compound & symmetry & system & measured & functional & remark & result \\
\hline
monoclinic NiPd$_3$Pt$_4$Si$_8$ & #6 & - & - & TPSS & doubtful: it includes the strain energy of another functional's geometry & formation enthalpy -0.58 eV per atom \\
trigonal ordered Sn$_{0.3125}$Ge$_{0.4375}$Si$_{0.25}$ & #156 & - & - & PBE & doubtful: it includes the strain energy of another functional's geometry & formation enthalpy 0.12 eV per atom \\
trigonal lanthanum scandium oxide & #164 & - & - & MACE-MPA-0 (machine-learned potential) & without LO-TO splitting & top zone-centre optical mode 608 1/cm \\
Ga4SeS3 & P3m1 & +1.5% biaxial strain in the (0001) plane, other dimensions held & - & PBE+D3(BJ) & - & lowest optical phonon frequency at Γ (imaginary shown as negative) 19.59 1/cm \\
wurtzite aluminium antimonide & #186 & - & AlSb (F-43m): Poisson's ratio = 0.268 (isotropic average of measured elastic constants), Knoop hardness = 4 GPa, longitudinal speed of sound = 4.91 km/s & r²SCAN & - & elastic constant C$_{13}$ 25.81 GPa; elastic constant C$_{33}$ 119.2 GPa; elastic constant C$_{44}$ 25.75 GPa; Poisson's ratio from the Hill-averaged bulk and shear moduli 0.261; calculated Vickers hardness (empirical relation) 4.802 GPa; polycrystalline longitudinal elastic wave velocity v$_l$ 4.847 km/s \\
triclinic CdRbGeAs$_2$ & #2 & -1.2% uniaxial strain along [100] & - & PBE & - & strain energy 0.323 meV atom⁻¹; longitudinal stress in uniaxial tension (+) or compression (−) -0.268 GPa \\
orthorhombic Cs$_3$Cl$_2$Br & #71 & -2.4% uniaxial strain along [100] & - & r²SCAN & doubtful & directional harmonic mean hole mass ⟨1/m$_h$*⟩⁻¹ 1.648 mₑ \\
LaMn3In6 & P21/m & - & - & PBE & - & formation enthalpy -0.04 eV per atom \\
tetragonal ordered W$_{0.5}$Mo$_{0.5}$O$_3$ & #103 & - & - & revPBE & doubtful & directional harmonic mean hole mass ⟨1/m$_h$*⟩⁻¹ 1.798 mₑ \\
monoclinic ordered Ga$_{0.5}$Al$_{0.5}$Sb & #12 & - & - & PBE & without LO-TO splitting & top zone-centre optical mode 247 1/cm \\
monoclinic CoPt & #12 & - & CoPt (CuAuI type, P4/mmm): ordered moment = 1.6 μB (for Co, ordered) & PBE & - & average DOS within approximately ±0.2 eV of the Fermi level 0.991 states/eV per atom; Fermi-surface average of v$_F$ 3.172 10⁵ m/s; spin polarization near the Fermi level -66.08 %; maximum atom-resolved spin moment 1.911 Bohr magnetons \\
monoclinic ordered HgSe$_{0.25}$Te$_{0.375}$S$_{0.375}$ & #6 & - & - & PBEsol & doubtful: it includes the strain energy of another functional's geometry & formation enthalpy -0.17 eV per atom \\